Computed values

LAK run on orthorhombic BiSn3Cu4 [Pmm2] (remark: doubtful: it includes the strain energy of another functional's geometry) finished: formation energy per atom = 0.2 eV/atom
r2SCAN+D3(BJ)-ATM run on orthorhombic Sn3SiGe4C8 [Fmm2] (remark: doubtful: it includes the strain energy of another functional's geometry) finished: formation energy per atom = 0.4 eV/atom
LDA run on orthorhombic Ta2HfC2 [Immm] (remark: doubtful: it includes the strain energy of another functional's geometry) finished: formation energy per atom = -0.7 eV/atom
HSE06 run on trigonal Mg6Ca3SbP2As3 [P31m] finished: formation energy per atom = -1.0 eV/atom
PET-OMat-S (machine-learned potential) run on orthorhombic Ni2WSi3 [Pmc21] finished: formation energy per atom = -0.4 eV/atom
SOGGA run on triclinic HMnCl3 [P-1], two-dimensional structure, 1 layer (remark: not the ground state; doubtful: it includes the strain energy of another functional's geometry) finished: formation energy per atom = -0.8 eV/atom
PET-OMat-S (machine-learned potential) run on orthorhombic HgNa [Cmcm] finished: formation energy per atom = -0.3 eV/atom [lab value: formation enthalpy -47.3 kJ/mol, or -0.245 eV/atom (powder, 291 K, calorimetry)]
HSE06 run on orthorhombic Ga2Sr2BaSi2 [Immm] (remark: doubtful: it includes the strain energy of another functional's geometry) finished: formation energy per atom = -0.5 eV/atom
WC run on tetragonal PbSrBa2O5 [P-42m] (remark: doubtful: it includes the strain energy of another functional's geometry) finished: formation energy per atom = -2.2 eV/atom
LDA run on orthorhombic Ni2Cu3Rh3 [Amm2] (remark: doubtful: it includes the strain energy of another functional's geometry) finished: formation energy per atom = 0.1 eV/atom
r2SCAN run on orthorhombic Ag6Cu2Pd [Immm] finished: formation energy per atom = 0.0 eV/atom
r2SCAN run on trigonal Sn2FeSr2BaO9 [P-3m1] finished: formation energy per atom = -2.3 eV/atom
HSE06 run on AlIn3Ge4O14 [R-3m] finished: formation energy per atom = -1.8 eV/atom
SevenNet-l3i5 (machine-learned potential) run on monoclinic ordered Sn0.5Si0.5Pb2 [Cm] (remark: doubtful: it relaxed to a cell whose proportions differ from the given one's by over 8%) finished: formation energy per atom = 0.3 eV/atom
r2SCAN+SOC run on cubic PtCa3Sr [Pm-3m] finished: formation energy per atom = -0.5 eV/atom
PBEsol run on Ca3Ag6Sn4Si2 [C2/m] finished: formation energy per atom = -0.3 eV/atom
rSCAN run on Zr2WCr2Mo [C2/m] (remark: doubtful: it includes the strain energy of another functional's geometry) finished: formation energy per atom = 0.0 eV/atom
LAK run on orthorhombic Al2Y3N5 [Immm] (remark: doubtful: it includes the strain energy of another functional's geometry) finished: formation energy per atom = -1.3 eV/atom
HSE06 run on rhombohedral CuNiSr2 [R3m] (remark: doubtful: it includes the strain energy of another functional's geometry) finished: formation energy per atom = 0.0 eV/atom
PBEsol run on KAg3ZrSe4 [P-43m] finished: formation energy per atom = -0.7 eV/atom
optB88-vdW run on rhombohedral HfSn2SiO6 [R3], two-dimensional structure, 1 layer (remark: doubtful: it includes the strain energy of another functional's geometry) finished: formation energy per atom = -2.4 eV/atom
PBEsol run on monoclinic Al2Cu8PtCo3 [Pm] finished: formation energy per atom = 0.0 eV/atom
MACE-MPA-0 (machine-learned potential) run on monoclinic Ni12Co2Mn [C2/m] finished: formation energy per atom = 0.0 eV/atom
HSE06 run on cubic FeFr3F6 [Fm-3m] finished: formation energy per atom = -2.8 eV/atom